r2SCAN meta-GGA predicts that a Ba_Y center (site 1 of 2) in C-type Y2O3 (substituted fraction x = 1/16) has a substitution energy E_sub of 5.7 eV.
When undoped KCdCO3F (P-6m2) is measured, the optical gap is 5.46 eV (powder, UV-vis diffuse reflectance). GW (G0W0@HSE06) gives a neutral V_F center in KCdCO3F (P-6c2, #188) (supercell of 42 atoms) a calculated largest eigenvalue gap in the neighborhood of the Fermi level of 2.607 eV and a calculated HOMO-LUMO energy gap ΔE_HL of 2.435 eV.